Formula  Symmetry  System  Theory  Remark  Result  experimental value
SnBiSbS4  R3m  sheet, 2 layers  DFT (LDA)  doubtful  electron affinity 5.21 eV  -
C15 Al2Ca  -  neutral Al vacancy, 24-site supercell, μ_Ca at the Ca-rich limit  DFT (r2SCAN)  -  formation energy 0.94 eV  -
TiSi2-type titanium digermanide (100)  -  5.0 Å thick  PBE+rVV10L  doubtful: it includes the strain energy of another functional's geometry  surface energy 1.65 J/m2  -
NbScB2  Pmn21, #31  -  DFT (PBE)  without LO-TO splitting  highest zone-center phonon frequency 688 cm-1  -
Al6Se5S  Cm  neutral Se interstitial, 36-atom cell  PBE0  -  calculated widest gap near the Fermi level 2.803 eV; calculated gap between filled and empty levels 2.803 eV  -
AlGa5P6 (010)  Cm, #8  11.5 Å thick  HSE06@PBE  -  ionization energy 5.84 eV  -
chalcopyrite CdGeP2  I-42d  (110) surface, 6.1 Å film  DFT (PBEsol)  -  ionization energy 5.45 eV  -
WN  P3m1  O substituting for N, under +1.2% of biaxial strain in the (0001) plane, 1 in 18  optB86b-vdW  -  density of states within about 0.4 eV of the Fermi level 0.470 states/eV per atom  -
Hf3TiC2N2  P4mm  F substituting for N (next to 2 Hf and 4 Ti), 1 in 8  PET-MAD-S 1.6 (machine-learned potential)  -  substitution energy -0.85 eV  -
TaSnS2  P63/mmc  (11-20) surface, 4.9 Å film  DFT (PBEsol)  -  surface energy 1.23 J/m2  -
Pb2SnSe3  P-3m1  (11-20) surface, 8.5 Å film  RPBE  doubtful: it includes the strain energy of another functional's geometry  surface energy 0.11 J/m2  -
PdCaBr6  R-3, #148  Ag substitutional on Pd, substituted fraction x = 1/4  DFT (PBE)  -  net spin moment of the cell 1.002 μB; largest spin moment on one atom 0.216 μB  -
TiCrTa2O8  Imm2  -  CHGNet 0.3.0 (machine-learned potential)  -  shear modulus (Hill average) 51.98 GPa; Young's modulus (Hill average) 137.8 GPa; highest zone-centre vibration of the computed cell 680.2 cm⁻¹; Poisson's ratio (Hill average) 0.325; longitudinal speed of sound in a polycrystal 5.319 km/s; transverse speed of sound in a polycrystal 2.707 km/s  -
Zr2HfN3  P-3m1, #164  -  SevenNet-0 (machine-learned potential)  -  bulk modulus 268 GPa  -
Hg3MgGe2Se8  C2, #5  -  WC  doubtful: it includes the strain energy of another functional's geometry  formation energy -0.36 eV/atom  -
GeZrO4 (100)  Cmmm, #65  6.5 Å thick  DFT (r2SCAN)  -  electron affinity 6.05 eV  -
copper (001)  -  8.9 Å thick  DFT (PBE)  doubtful: it includes the strain energy of another functional's geometry  surface energy 1.48 J/m2  Cu (Fm-3m): mean surface energy 1.67 J/m²
alpha-SnSe  Pnma  sheet, 3 layers  HSE06@PBE  -  ionization energy 4.69 eV  SnSe (orthorhombic (GeS-type, Pnma)): ionisation energy 4.92 eV ((100) face, XPS secondary cut-off)
beryllium bromide  P3121, #152  Au substitutional on Be, substituted fraction x = 1/9  r2SCAN+D3(BJ)  -  net spin moment of the cell 1 μB; largest spin moment on one atom 0.349 μB  -
As2Se3  -  neutral As vacancy in a sheet, 30-atom cell  DFT (PBEsol)  -  net spin moment of the cell 1 μB; largest spin moment on one atom 0.217 μB  -
MnFeCo2  P4mm  -  MEAM (force field)  -  volume 11.5 Å³/atom  -
GeBi2Te4  R3m, #160  2D sheet, 2-layer-thick film  rVV10  doubtful  work function 4.47 eV  -
CoMnBe2 (110)  Fm-3m, #225  3.7 Å thick  DFT (PBE)  -  net magnetic moment 1.02 μB/atom  -
HgPbSe2  R3m, #160  -  r2SCAN+D3(BJ)  -  hole mass (harmonic mean over directions) 1.050 m_e  -
TiLa2MgO6 (010)  P21/c, #14  5.6 Å thick  DFT (PBEsol)  -  mean distance to the nearest neighbour 1.990 Å; distance between the film's outermost nuclei 4.756 Å; shortest distance between two atoms 1.822 Å  -
pyrite-type tin dioxide (001)  -  7.8 Å thick  DFT (PBEsol)  -  electron affinity 6.79 eV  SnO2 (P42/mnm): electron affinity 4.5 eV
Sn2Si4C5Ge  P3m1, #156  neutral Si vacancy (site 1 of 4), 36 atoms per supercell, pure elements as reference  DFT (PBEsol)  -  formation energy -1.07 eV  -
TaAgS3 (110)  Cmcm, #63  6.5 Å thick  DFT (r2SCAN)  -  ionization energy 5.62 eV  -
Mg3Sn  -  (0001) film, about 10 Å thick, with Cd for the outermost Mg  DFT (LDA)  doubtful  density of states within about 0.2 eV of the Fermi level 0.362 states/eV per atom  -
HfSnS2Se2  P2/m  sheet, 2 layers  hybrid DFT (HSE06)  doubtful: so small a gap may close between the k-points  calculated band gap 0.09 eV  -
ordered Ge0.8125Si0.1875  Cm, #8  neutral interstitial Li atom, 32-site supercell, μ_Ge at the Ge-rich limit  DFT (LDA)  doubtful: it includes the strain energy of another functional's geometry  formation energy -0.31 eV  -
TiWC  P3m1  (11-20) surface, 6.0 Å film  DFT (PBE)  -  work function 3.67 eV  -